Computed values

1. Ba2Zr7O16 (barium zirconium oxide) (space group R-3, #148), T = 300 K: r²SCAN median mean free path of heat-carrying phonons 36 nm, median speed of heat-carrying phonons 3.5 km/s, median lifetime of heat-carrying phonons 9.1 ps
2. Ba2LuRuO6 (space group Fm-3m): r²SCAN mean atomic volume 14.2 Å^3/atom; vs measured: volume = 14.15 Å³/atom (diffraction)
3. Li2ZnSnSe4 (lithium zinc tin selenide) (space group Pc, #7): r²SCAN maximum Pockels coefficient r_max 3.46 pm/V, max. electro-optic FOM (n³r) 44.4 pm/V, maximum electro-optic figure of merit n³r/ε (ε along the field) 5.36 pm/V
4. SrCaMgP2 (strontium calcium magnesium phosphide) (space group Cmc21, #36): r2SCAN+rVV10 and r2SCAN (remark: signs depend on the cell's orientation) piezo constant e15 0.05 C/m2, piezo constant e24 0.22 C/m2, piezo constant e31 -0.14 C/m2, piezo constant e32 0.54 C/m2, piezo constant e33 -0.79 C/m2
5. BiTiNbO6 (bismuth titanium niobium oxide) (space group P1, #1): r²SCAN (remark: without LO-TO splitting) highest phonon wavenumber at q = 0 (without LO–TO splitting) 853 1/cm
6. ZnIn2TeS3 (space group P1), electrons: r2SCAN + spin-orbit coupling Seebeck coefficient at 900 K and a carrier concentration of 1e+18 cm⁻³ -440 μV K⁻¹, Seebeck coefficient at 900 K and a carrier concentration of 1e+19 cm⁻³ -249 μV K⁻¹, Seebeck coefficient at 900 K and a carrier concentration of 1e+20 cm⁻³ -106 μV K⁻¹
7. Rb4CaBr6 (rubidium calcium bromide) (space group R-3c, #167): r2SCAN+rVV10 Rb c-axis RMS displacement at 298 K 0.162 Å, rms vibrational amplitude of rubidium in a direction perpendicular to c at 298 K 0.177 Å, Ca c-axis RMS displacement at 298 K 0.125 Å, rms vibrational amplitude of calcium in a direction perpendicular to c at 298 K 0.133 Å, Br c-axis RMS displacement at 298 K 0.154 Å, rms vibrational amplitude of bromine in a direction perpendicular to c at 298 K 0.161 Å
8. Cs3Nb2Cl9 (cesium niobium chloride) (space group P63/mmc, #194): r2SCAN+rVV10 average phonon wavenumber 151 1/cm, Debye temperature from the mean phonon frequency 290 K, widest phononic band gap 42 1/cm, zero-point energy correction 28.1 meV/atom, gravimetric heat capacity at constant volume (298 K) 0.365 J g⁻¹ K⁻¹